{"formula": "Li3Ba2TaN4 (001) surface", "sg": "C2/c", "case": "9.6 Å slab", "xc": "DFT (PBEsol)", "EA [eV]": 1.06}
{"formula": "In3AlAsSb3", "sg": "C2", "xc": "r2SCAN meta-GGA", "calculated gap between the highest occupied and lowest unoccupied levels [eV]": 0.102}
{"formula": "strontium selenite", "sg": "Pnma", "xc": "DFT (PBEsol)", "atomic volume [Å^3/atom]": 15.0, "experiment": "SrSeO3 (P21/m): volume = 15.29 Å³/atom (295 K, diffraction)"}
{"formula": "Mn3Fe5 (11-20) surface", "sg": "R-3m", "case": "4.8 Å slab", "xc": "r2SCAN meta-GGA", "remark": "doubtful", "average DOS within approximately ±0.2 eV of the Fermi level [states/eV per atom]": 0.819, "spin polarisation near the Fermi level [%]": -30.36, "max. atomic spin moment m_s [Bohr magnetons]": 3.413}
{"formula": "HfZr3Ta2N6", "sg": "Cm", "case": "N-site S (S_N) (next to 2 Hf, 2 Ta and 2 Zr), 1 out of 18", "xc": "HSE06 hybrid DFT", "remark": "doubtful: it includes the strain energy of another functional's geometry", "substitutional energy [eV]": 2.73}
{"formula": "Sc3Zn4Si2", "sg": "P31m", "case": "Si-site Ga (Ga_Si), 1 out of 6", "xc": "HSE06 hybrid DFT", "average DOS within approximately ±0.4 eV of the Fermi level [states/eV per atom]": 0.248}
{"formula": "CrNi9Cu2", "sg": "P4/mmm", "case": "neutral Cr-on-Ni antisite (site 3 of 4), 48-atom cell, from the pure elements", "xc": "MACE-MPA-0 (machine-learned potential)", "ΔE_f [eV]": 0.38}
{"formula": "YPd3Al2", "sg": "P63/mmc", "case": "neutral vacancy on the Al sublattice (V_Al), 36-atom simulation cell, with respect to the elemental phases", "xc": "HSE06 hybrid DFT", "remark": "doubtful: it includes the strain energy of another functional's geometry", "ΔE_f [eV]": 2.44}